Computed values

| compound | space group | system | theory | remark | highest zone-center phonon frequency [cm⁻¹] | measured |
|---|---|---|---|---|---|---|
| trigonal SiC | P3m1, #156 | +3% biaxial strain in the (11-20) plane, other dimensions held | Tersoff (force field) | without LO-TO splitting | 952 | unstrained SiC (3C (zinc blende), F-43m): highest zone-centre phonon = 797.5 cm⁻¹ (292 K, FTIR reflectance) |
| tetragonal Cu2RuV | P4/mmm, #123 | - | SOGGA | without LO-TO splitting | 273 | - |
| cubic AuPtScMg | F-43m, #216 | on the lattice of MgScPtCu | PET-MAD-S 1.6 (machine-learned potential) | without LO-TO splitting | 294 | - |
| trigonal Ta2Si | P-3m1, #164 | -3% biaxial strain in the (10-10) plane | r²SCAN | without LO-TO splitting | 442 | - |
| rhombohedral ZnCdMg2Se4 | R3m, #160 | - | HSE06 | without LO-TO splitting | 324 | - |
| Mg2Al3InO8 | Cm | - | r²SCAN | without LO-TO splitting | 788 | - |
| rhombohedral Zn2AuBa | R-3m, #166 | - | r²SCAN | without LO-TO splitting | 160 | - |
| monoclinic NbAlO4 | - | +1% biaxial strain in the (001) plane | PBEsol | without LO-TO splitting | 919 | - |